{"compound": "Xe", "space_group": "Fm-3m", "method": "LDA", "hole effective mass (harmonic mean over directions) [m_e]": 0.977}
{"compound": "PbMoO4", "space_group": "I41/a", "system": "P = 16 GPa", "method": "r²SCAN", "hole effective mass (harmonic mean over directions) [m_e]": 0.961, "c11 [GPa]": 190.3, "c12 [GPa]": 156.6, "c13 [GPa]": 101.8, "c33 [GPa]": 156.4, "measured": "PbMoO4 (I41/a) at ambient pressure: C11 109.2 GPa (experiment of Coquin 1971), C13 50.7 GPa (experiment of Gabrielyan 1975); PbMoO4 (I41/a) at ambient pressure: C12 68.3 GPa (single crystal), C33 93.2 GPa (single crystal)"}
{"compound": "InAl5P2As4", "space_group": "P3m1", "system": "at 0.5 GPa", "method": "r²SCAN", "hole effective mass (harmonic mean over directions) [m_e]": 0.312}
{"compound": "Ag4SiCS6", "space_group": "Pm", "method": "GGA-PBEsol", "remark": "doubtful: the gap is so narrow that the bands may be inverted", "hole effective mass (harmonic mean over directions) [m_e]": 0.519}
{"compound": "SrNiSb2O6", "space_group": "R3", "method": "r²SCAN", "remark": "doubtful", "hole effective mass (harmonic mean over directions) [m_e]": 5.123}
{"compound": "C6H6IP", "space_group": "P21/m", "method": "rVV10", "hole effective mass (harmonic mean over directions) [m_e]": 2.682}
{"compound": "CaMnCl4", "space_group": "P2/m", "method": "MGGAC", "remark": "doubtful", "hole effective mass (harmonic mean over directions) [m_e]": 2.094}
{"compound": "cinnabar-type HgO", "system": "uniaxial strain ε = +2% along [11-20]", "method": "r2SCAN+D3(BJ)", "remark": "doubtful", "hole effective mass (harmonic mean over directions) [m_e]": 1.531}
{"compound": "Pb2MgZnS4", "space_group": "Pmm2", "method": "LDA", "hole effective mass (harmonic mean over directions) [m_e]": 0.384}
{"compound": "SrPtBr6", "space_group": "R-3", "method": "GGA-PBEsol", "remark": "doubtful", "hole effective mass (harmonic mean over directions) [m_e]": 1.759}
{"compound": "Na3SbO4", "space_group": "I-43m", "method": "r²SCAN", "hole effective mass (harmonic mean over directions) [m_e]": 2.232}
{"compound": "CaO2", "space_group": "C2/c", "method": "TM", "remark": "doubtful", "hole effective mass (harmonic mean over directions) [m_e]": 2.458}
{"compound": "C2H6Hg", "space_group": "P21/c", "method": "HSE06+D3", "remark": "doubtful", "hole effective mass (harmonic mean over directions) [m_e]": 2.318}
{"compound": "CoI3", "space_group": "C2/m", "system": "uniaxial strain ε = +0.8% along [010]", "method": "LDA", "hole effective mass (harmonic mean over directions) [m_e]": 1.290, "energy difference ΔE with respect to the unstrained lattice [meV per atom]": 0.388, "uniaxial stress (tension positive) [GPa]": 0.559}
{"compound": "Tl2O", "space_group": "R-3m", "method": "rev-vdW-DF2", "hole effective mass (harmonic mean over directions) [m_e]": 0.177}
{"compound": "Tl2NbO3F", "space_group": "I4mm", "method": "vdW-DF2", "hole effective mass (harmonic mean over directions) [m_e]": 1.863}